Computed values

crystal  symmetry  case  method  remark  result  experimental value
V₂PdAg  P4/mmm  -  PBEsol+DMFT  -  calculated band gap 0.00 eV  -
wurtzite-derived beryllium silicon nitride  -  (010) in-plane biaxial strain of -1.5%, no out-of-plane cell relaxation  HSE06 hybrid DFT  -  average distance from each atom to its closest neighbor 1.724 Å; shortest center-to-vertex distance in the Si coordination polyhedron 1.717 Å; longest Si–neighbour distance in the first coordination sphere 1.732 Å  -
LiIr₂AgO₆  R3  -  MACE-MPA-0 (machine-learned potential)  -  elastic modulus C44 72.96 GPa; ν_VRH 0.348; v_L (polycrystal) 5.072 km s⁻¹; transverse acoustic velocity v_T in polycrystalline form 2.446 km s⁻¹; elastic-constant Debye temperature T_D 368.4 K  -
BiSbSe2Te  P3m1  -  rev-vdW-DF2  -  calculated minimum vertical band gap 0.461 eV  BiSbSe2Te (tetradymite solid solution, R-3m): band gap 0.3 eV (77 K, scanning tunneling spectroscopy)
VAg3  P63/mmc  -  MN15-L  -  net magnetization 0.00 μ_B/atom  -
VHf₃S₄Te₄  P3m1  applied [11-20]–[0001] shear of +2.4%  rVV10  -  net magnetization 0.10 μ_B/atom  -
C₆H₁₄Fe₂N₄O₄Te₂  P-1  -  optB88-vdW+U  -  directional harmonic mean hole mass ⟨1/m_h*⟩⁻¹ 1.918 m₀  -
Hf₃VCo₄  P4/mmm  -  HSE06 hybrid DFT  -  calculated band gap 0.00 eV  -
LaBiO₃  P-3m1  using the YBiO₃ cell parameters  r2SCAN meta-GGA  -  average distance from each atom to its closest neighbor 2.344 Å; mean La-site bond distance (CN = 4) 2.315 Å  -
LuScCu₂O₂Se₂  P4mm  uniaxial strain ε = -3% along [110]  DFT (PBEsol)  -  strong-absorption onset (α = 10 μm⁻¹) 2.078 eV; reflectance at 589 nm 36.02 %; optical constant n at 589 nm 3.923; imaginary part of the refractive index at 589 nm 0.539; optical constant n at 193 nm 2.138; imaginary part of the refractive index at 193 nm 2.252  -
FeSi2  Cmce  -  HSE06 hybrid DFT  -  calculated band gap 1.66 eV  band gap 0.85 eV (orthorhombic β, 298 K, direct)
W₂Mo₂CrN₅  P3m1  -  r²SCAN+rVV10  -  density of states within about 0.4 eV of the Fermi energy 0.651 states/eV per atom  -
Ag₂UF₈  I4/mmm  -  r2SCAN meta-GGA  doubtful  conduction-band effective mass 4.56 m₀  -
InFeIr₂  P4/mmm  ordering with P4/mmm symmetry, 33% of pairs unlike  DFT (PBEsol)  -  density 15.71 g/cm3; average distance from each atom to its closest neighbor 2.633 Å  -
Na₉AsTe₃  Pm-3m  -  PET-OMat-S (machine-learned potential)  -  Voigt–Reuss–Hill shear modulus 11.43 GPa; VRH Young's modulus 28.65 GPa; elastic modulus C11 29.19 GPa; elastic modulus C12 14.38 GPa; elastic modulus C44 15.30 GPa; ν_VRH 0.253  -
pyrochlore Y₂V₂O₇  -  under an applied pressure of 1.5 GPa  r2SCAN meta-GGA  -  spin polarization near E_F 100 %; maximum atom-resolved spin moment 1.057 Bohr magnetons  -